Simulation summary

Q: What does HSE12 give for Fe2CoSi [I-4m2] (remark: doubtful: this method may have relaxed the cell to another structure than the given one)?
A: The volume is 11 Å³ per atom.

Task: estimate the r2SCAN meta-GGA result for Al6As5Sb [P3m1] (-3% biaxial strain in the (0001) plane) (remark: without LO-TO splitting).
Answer: highest zone-center phonon 408 cm⁻¹

Task: estimate the PET-OMat-S (machine-learned potential) result for tetragonal intermetallic MnPdNi2 [No. 123].
Answer: volume 13 Å³ per atom

Q: What does PET-OMat-S (machine-learned potential) give for Ga2Al2PSb3 [R3m]?
A: The bulk modulus is 51 GPa.

Q: What does r2SCAN meta-GGA give for orthorhombic potassium gallium selenide (KGaSe3) [No. 36]?
A: The formation energy is -0.7 eV per atom.

Task: estimate the DFT (PBEsol) result for rhombohedral HgGa4As4S [No. 160] (remark: doubtful).
Answer: lattice thermal conductivity along the c axis at 300 K 2.006 W/(m K)

Q: What does r2SCAN meta-GGA give for hexagonal ruthenium boride (RuB) [No. 187] ((10-10) biaxial strain, ε = +1%)?
A: The volume is 10 Å³ per atom.

Q: What does HISS give for orthorhombic intermetallic ZrPtCu2 [No. 63]?
A: The density of states within about 0.2 eV of the Fermi level is 0.391 states/eV per atom.

Task: estimate the rVV10 result for SnGeO2 [P4mm] (-1.5% biaxial strain in the (001) plane).
Answer: theoretical band gap 0.8 eV

Q: What does r2SCAN meta-GGA give for Na4LiI5 [Immm]?
A: The electron effective mass is 0.29 electron masses.

Q: What does r2SCAN meta-GGA give for rhombohedral Cd4MgSeTe4 [No. 160]?
A: The hole mass (harmonic mean over directions) is 0.276 m_e.

Q: What does r2SCAN meta-GGA give for V2CP MAX phase [No. 194]?
A: The resistivity from phonons at 300 K (in the basal plane) is 22.34 μΩ cm, the resistivity from phonons at 300 K (along c) is 15.22 μΩ cm, the electron-phonon coupling constant λ is 0.348 and the electrons' mean free path at 300 K is 6.817 nm.

Task: estimate the B1WC result for monoclinic Na2HgSiS3Se [No. 8] (in the Ag2HgSiS3Se lattice).
Answer: theoretical band gap 2.2 eV

Q: What does PET-OMAD-S (machine-learned potential) give for Sc2HfSnC [P4/mmm]?
A: The formation energy is -0.8 eV per atom.

Q: What does TASK give for orthorhombic HfSi2GeO8 [No. 71]?
A: The electron effective mass is 0.45 electron masses.

In experiments on ZnSe0.5Te0.5 (alloy, F-43m), the band gap is 2.12 eV.
Q: What does HSE06 hybrid DFT give for Zn2SeTe [R3m]?
A: The theoretical smallest direct gap is 1.532 eV.

Q: What does r2SCAN meta-GGA give for Hf2Nb5VS12 [P1]?
A: The electron effective mass is 0.64 electron masses.

Task: estimate the r2SCAN meta-GGA result for orthorhombic ordered Ba0.5Sr0.25Ca0.25 [No. 47].
Answer: phonon-limited resistivity at 300 K 53 μΩ cm

As measured, unstrained SrGa2O4 (phase not stated) has an optical gap of 4.7 eV (optical absorption).
Task: estimate the MS-B86bl result for monoclinic strontium gallium oxide (SrGa2O4) [No. 5] (in the SrAl2O4 lattice).
Answer: theoretical band gap 3.5 eV

Task: estimate the r2SCAN meta-GGA result for Mo2Ge [I4/mmm].
Answer: formation energy 0.0 eV per atom

In the lab, unstrained Hf2Ge (I4/mcm) shows a band gap of 0 eV (metallic, no gap).
Q: What does HSE06 hybrid DFT give for tetragonal hafnium germanide (Hf2Ge) [No. 140] (+3% [001]/[110] shear strain)?
A: The theoretical band gap is 0.0 eV.

Q: What does SCAN+rVV10 give for tetragonal zirconium iridium bismuth antimonide (Zr2Ir2BiSb) [No. 115]?
A: The formation energy is -1.0 eV per atom.

Task: estimate the r2SCAN meta-GGA result for orthorhombic InGaPBi [No. 17].
Answer: density of states within about 0.2 eV of the Fermi level 0.030 states/eV per atom

Q: What does HSE06 hybrid DFT give for trigonal Ga2Al4N5P [No. 156] ((11-20) biaxial strain, ε = +1.5%)?
A: The theoretical band gap is 0.0 eV.